Simulation summary

DFT (PBEsol) predicts that trigonal ordered In0.5Ga0.5Sb in #156 has a mean atomic volume of 31.6 Å³/atom.
DFT (PBE) predicts that tetragonal CoFePt2 in #123 has a mean atomic volume of 13.8 Å³/atom.
DFT (PBEsol) predicts that trigonal Li2MnN2 in #164 (under uniaxial strain of -1.5% in the [1-100] direction) has a mean atomic volume of 8.2 Å³/atom.
DFT (PBE) predicts that orthorhombic MoSi6W2 in #21 (under uniaxial strain of +1% in the [001] direction) has a mean atomic volume of 13.7 Å³/atom.
DFT (PBE) gives orthorhombic GeSi5W3 in #42 a mean atomic volume of 14.0 Å³/atom.
LAK gives trigonal ordered Mg0.5Zn0.5Te in #156 (+3% (11-20) biaxial strain) a mean atomic volume of 33.7 Å³/atom.
DFT (PBEsol) predicts that monoclinic Au2PdPt in #10 (under uniaxial strain of -1.5% in the [100] direction) has a mean atomic volume of 15.7 Å³/atom.
optB88-vdW gives tetragonal SSiZr in #129 a mean atomic volume of 17.2 Å³/atom. As measured, SSiZr (P4/nmm) has a volume of 16.86 Å³/atom (diffraction).
DFT (PBEsol) gives rhombohedral As4Ga8NP3 in #160 (+1.5% (0001) biaxial strain) a mean atomic volume of 20.6 Å³/atom.
DFT-LDA predicts that hexagonal BGaNP in #187 (-0.5% (0001) biaxial strain) has a mean atomic volume of 15.0 Å³/atom.
DFT (PBEsol) predicts that trigonal CeLaO3 in #156 (+1.6% (0001) biaxial strain) has a mean atomic volume of 15.6 Å³/atom.
DFT (PBEsol) gives cubic AuH3Hg in #221 a mean atomic volume of 11.2 Å³/atom.
DFT (PBE) gives β-Ge3N4 in #176 (under uniaxial strain of +2.4% in the [0001] direction) a mean atomic volume of 12.9 Å³/atom.
PBE+D4 predicts that monoclinic As7Ga7PSb in #8 has a mean atomic volume of 23.2 Å³/atom.
DFT (PBE) gives tetragonal Cl6CsLiPb2 in #123 a mean atomic volume of 36.9 Å³/atom.
DFT (PBEsol) gives tetragonal As2CaCoNi in #119 a mean atomic volume of 15.9 Å³/atom.